With BKS (force field), we obtain for orthorhombic tridymite (SiO2) (C2221) (+2% biaxial strain in the (001) plane, other dimensions held) (remark: without LO-TO splitting) a top optical phonon of 1268 cm-1. In the lab, unstrained SiO2 (P42/mnm) shows a highest zone-centre phonon of 966.2 cm⁻¹ (Raman).
Calculations on a sheet of GaS (-1.5% biaxial strain in its plane) with PBEsol (remark: doubtful; without LO-TO splitting) yield a top optical phonon of 374 cm-1.